1. Rb2MnSe2 (Ibam): DFT-PBE magnetic moment per atom 0.00 μB per atom
2. orthorhombic Ba2MgZn3Bi4 (#21): r2SCAN+rVV10 magnetic moment per atom 0.00 μB per atom
3. rhombohedral CsCd(NO2)3 (#146): DFT-PBE magnetic moment per atom 0.00 μB per atom
4. Ni7Cu (P-6m2): DFT-PBE magnetic moment per atom 0.50 μB per atom
5. orthorhombic TlNO2 (#38): DFT-r2SCAN magnetic moment per atom 0.00 μB per atom
6. Ca2Y2Te5 (R-3m): r2SCAN+rVV10 magnetic moment per atom 0.00 μB per atom
7. tetragonal Si (#136): DFT-r2SCAN magnetic moment per atom 0.00 μB per atom
8. monoclinic Sr2ZnWO6 (#12): DFT-HSE06 magnetic moment per atom 0.00 μB per atom
9. orthorhombic CoGe2 (#64): DFT-r2SCAN magnetic moment per atom 0.00 μB per atom
10. hexagonal GdAl2 (#191): DFT-PBE magnetic moment per atom 0.00 μB per atom; vs experiment: GdAl2 (Fd-3m): saturation moment per atom = 2.277 μB (pendulum magnetometer)
11. KScSiO4 (I-4): DFT-r2SCAN magnetic moment per atom 0.00 μB per atom
12. tetragonal CsKO (#129): DFT-r2SCAN magnetic moment per atom 0.00 μB per atom
13. Ti3Nb4Sn (Im-3m): DFT-PBE magnetic moment per atom 0.00 μB per atom
14. tetragonal TaO2F (#123): DFT-r2SCAN magnetic moment per atom 0.00 μB per atom
15. rhombohedral NaLiBa2H6 (#166): DFT-r2SCAN magnetic moment per atom 0.00 μB per atom
16. tetragonal BaGa2F8 (#123): r2SCAN+rVV10 magnetic moment per atom 0.00 μB per atom